Simulation summary

Task: estimate the SevenNet-l3i5 (machine-learned potential) result for niobium tin arsenide (NbSnAs) (P4/nmm) (remark: without LO-TO splitting).
Answer: highest-frequency Γ mode without LO–TO splitting 241 cm⁻¹

Q: What does PET-OMat-S (machine-learned potential) give for the Sc-Ru-Zn compound Sc3Ru2Zn4 (C2/m) (remark: without LO-TO splitting)?
A: The highest-frequency Γ mode without LO–TO splitting is 263 cm⁻¹.

Q: What does PBEsol give for kesterite Ag2ZnSiS4 (remark: without LO-TO splitting)?
A: The highest-frequency Γ mode without LO–TO splitting is 486 cm⁻¹.

Task: estimate the SevenNet-l3i5 (machine-learned potential) result for Cu2GeO3 (Cc) (remark: doubtful: it relaxed to a cell whose proportions differ from the given one's by over 8%; without LO-TO splitting).
Answer: highest-frequency Γ mode without LO–TO splitting 710 cm⁻¹

Task: estimate the PBEsol result for the Pt-Ni-Sn compound Pt2NiSn (P4/mmm) (remark: without LO-TO splitting).
Answer: highest-frequency Γ mode without LO–TO splitting 199 cm⁻¹

Task: estimate the LDA result for the Sr-Ru-Sn compound SrRu2Sn2 (I4/mmm) (remark: without LO-TO splitting).
Answer: highest-frequency Γ mode without LO–TO splitting 250 cm⁻¹

Experiment gives Cl (Cmce) at ambient pressure a highest zone-centre phonon of 539 cm⁻¹ (Raman spectroscopy).
Q: What does r2SCAN+D3(BJ) give for Cl (Cmce) (at 6 GPa) (remark: without LO-TO splitting)?
A: The highest-frequency Γ mode without LO–TO splitting is 493 cm⁻¹.

Task: estimate the PET-OMat-S (machine-learned potential) result for tin palladium selenide (Sn6PdSe2) (P-62m) (remark: without LO-TO splitting).
Answer: highest-frequency Γ mode without LO–TO splitting 147 cm⁻¹

Task: estimate the MACE-MPA-0 (machine-learned potential) result for Hf7Si (I4/mmm) (remark: without LO-TO splitting).
Answer: highest-frequency Γ mode without LO–TO splitting 159 cm⁻¹

Task: estimate the HSE06+D3(BJ) result for silver telluride (Ag2Te3) (R-3m) (remark: without LO-TO splitting).
Answer: highest-frequency Γ mode without LO–TO splitting 142 cm⁻¹

Q: What does MACE-MPA-0 (machine-learned potential) give for barium bismuth oxide (BaBi2O4) (Cmcm) (remark: without LO-TO splitting)?
A: The highest-frequency Γ mode without LO–TO splitting is 481 cm⁻¹.

Q: What does PET-OMat-S (machine-learned potential) give for V3Nb2Al (P4/mmm) (remark: without LO-TO splitting)?
A: The highest-frequency Γ mode without LO–TO splitting is 316 cm⁻¹.

Q: What does r2SCAN give for the In-Al compound InAl2 (P-3m1) (-3% (0001) biaxial strain) (remark: without LO-TO splitting)?
A: The highest-frequency Γ mode without LO–TO splitting is 265 cm⁻¹.

Task: estimate the r2SCAN result for the Pd-Ni-Cu-Sn compound Pd4NiCuSn2 (Pmmm) (remark: without LO-TO splitting).
Answer: highest-frequency Γ mode without LO–TO splitting 216 cm⁻¹

Q: What does rVV10 give for Ge6H16O4P2 (P-1) (remark: without LO-TO splitting)?
A: The highest-frequency Γ mode without LO–TO splitting is 3135 cm⁻¹.

Q: What does MACE-MPA-0 (machine-learned potential) give for barium yttrium sulfide (Ba7Y3S2) (Cmmm) (remark: without LO-TO splitting)?
A: The highest-frequency Γ mode without LO–TO splitting is 207 cm⁻¹.